Computed values

GGA-PBEsol gives Co3CuNi (space group R3m, #160) (+1.6% uniaxial strain parallel to [0001]) a total magnetic moment per atom of 1.12 μB per atom.

DFT-LDA predicts that FGaHfN2 (space group P-6m2, #187) has a calculated band gap of 1.41 eV.

HSE06@PBE predicts that SnSi3O8 (space group C2/m) (-3% uniaxial strain along [010], other dimensions held) has a calculated Eg^dir of 5.933 eV.

r²SCAN predicts that AlGa5Sb6 (space group P3m1, #156) has an average volume per atom of 28.9 Å³ per atom.

r2SCAN+rVV10 predicts that S5Sn4Zn (space group I4/mmm, #139) (at 1.5 gigapascals) has a relative change in volume ΔV/V0 of -3.855 %.

r²SCAN gives Co3Ni3S4Sn4 (space group Cm, #8) a DOS within ~0.4 eV of EF of 0.575 states/eV per atom.

r2SCAN+D3(BJ) predicts that ordered AlP0.25As0.75 (space group Pmm2, #25) (biaxial ε∥ = +0.75%, (001) plane) (remark: doubtful) has an effective mass of electrons of 0.30 mₑ.

GGA-PBEsol gives CoNiSi4 (space group P4/mmm) a DOS within ~0.2 eV of EF of 0.186 states/eV per atom.

r2SCAN+rVV10 gives L12 Pd3Ti (space group Pm-3m, #221) a mean Fermi speed of 2.788 10⁵ m/s.

WC predicts that PdCoOS (space group R3m) (+2% biaxial strain in the (11-20) plane) has an average volume per atom of 12.8 Å³ per atom.

LAK gives ordered InP0.5As0.5 (space group R3m, #160) a calculated Eg^dir of 0.636 eV.

WC gives NbW (space group Cmmm, #65) (at the lattice parameters of TaNb) a calculated band gap of 0.00 eV.

revTPSS predicts that FePdPt2 (space group P4/mmm, #123) (remark: not the ground state) has a DOS within ~0.2 eV of EF of 0.937 states/eV per atom, a mean Fermi speed of 3.245 10⁵ m/s, a near-EF spin polarization of -36.46 % and a highest spin moment of any atom of 3.265 μ_B.

DFT-LDA gives LaAgO2 (space group R-3m) (+1% uniaxial strain along [0001]) (remark: without LO-TO splitting) a highest-frequency Γ mode without LO–TO splitting of 596 cm-1.

GGA-PBE gives HfW3N4 (space group Cmmm) a DOS within ~0.2 eV of EF of 0.475 states/eV per atom.

GGA-PBEsol predicts that Co2GeO7W (space group Cm, #8) has a highest spin moment of any atom of 2.479 μ_B.

PBE+D3(BJ) predicts that Be2IP (space group P3m1, #156) has a directionally averaged hole effective mass (harmonic mean) of 0.506 mₑ, an arithmetic mean of the Voigt and Reuss shear moduli of 25.68 GPa, a VRH-averaged elastic modulus E of 63.72 GPa, an elastic constant C11 of 145.7 GPa and an elastic constant C12 of 43.44 GPa.

RPBE gives Ba2O6SnTi (space group P4/mmm, #123) an effective mass of electrons of 0.68 mₑ.

rVV10 gives ordered Sn0.5Ge0.5Se (space group Pmc2_1, #26) (-4.5% uniaxial strain parallel to [100]) (remark: without LO-TO splitting) a highest-frequency Γ mode without LO–TO splitting of 207 cm-1.

GGA-PBEsol predicts that ZnSiN2 (space group P3m1) has a directionally averaged hole effective mass (harmonic mean) of 0.635 mₑ, an arithmetic mean of the Voigt and Reuss shear moduli of 94.42 GPa, a VRH-averaged elastic modulus E of 242.2 GPa, an elastic constant C11 of 321.0 GPa and an elastic constant C12 of 127.2 GPa.

Measurements on unstrained SiO2 (amorphous) find a band gap of 8.9 eV (approximate). HSE06@PBE predicts that high quartz (silica) ([1-100], [11-20] shear strain component = +2.25%) has a calculated band gap of 7.48 eV.

vdW-DF-cx gives Fe3Ir (space group Cmmm, #65) (at 4 gigapascals) a total magnetic moment per atom of 2.12 μB per atom.

rVV10 predicts that Ge3HfTi2O9 (space group P4mm) has a heat of formation of -2.40 eV/atom.

In experiments on AlN (P63mc), the volume is 10.43 Å³/atom (diffraction). GGA-PBEsol gives cubic aluminum nitride (space group F-43m, #216) an average volume per atom of 10.5 Å³ per atom.